PbCdSe$_{2}$ in No. 115 was studied in PET-OMAD-S (machine-learned potential), where its E$_{form}$ equals -0.4 eV per atom.
Within MACE-MPA-0 (machine-learned potential), AlNiAgTi in No. 99 is found to have an E$_{form}$ of -0.3 eV per atom.
ordered Sc$_{0.5}$In$_{0.5}$N in No. 129 was studied in SevenNet-0 (machine-learned potential), where its E$_{form}$ equals -0.8 eV per atom.
AgNiAl3 in P3m1 was studied in GGA-PBEsol, where its E$_{form}$ equals -0.3 eV per atom.
Experimentally, Cu3Au (Pm-3m) has a formation enthalpy of -28.45 kJ/mol (quoted from Orr). auricupride (Cu$_{3}$Au) was studied in GGA-PBEsol, where its E$_{form}$ equals -0.1 eV per atom.
Within r2SCAN meta-GGA, ordered Na$_{1.25}$Li$_{0.75}$Te in No. 215 (remark: doubtful: it includes the strain energy of another functional's geometry) is found to have an E$_{form}$ of -1.1 eV per atom.
Within vdW-DF-C09, Ti2CAl MAX phase in P63/mmc (remark: doubtful: it includes the strain energy of another functional's geometry) is found to have an E$_{form}$ of -0.8 eV per atom.
Within PET-OMAD-S (machine-learned potential), CdBeSeTe in P3m1 is found to have an E$_{form}$ of -0.3 eV per atom.
Within PET-OMat-S (machine-learned potential), InAg$_{2}$Au in No. 187 is found to have an E$_{form}$ of 0.0 eV per atom.
ordered Ta$_{0.5}$Nb$_{0.5}$P in No. 123 was studied in TPSS, where its E$_{form}$ equals -0.5 eV per atom.
Within TPSS, RuWN in No. 129 (remark: doubtful: it includes the strain energy of another functional's geometry) is found to have an E$_{form}$ of 0.0 eV per atom.
Within r2SCAN meta-GGA, Hf2Li in I4/mmm is found to have an E$_{form}$ of 0.2 eV per atom.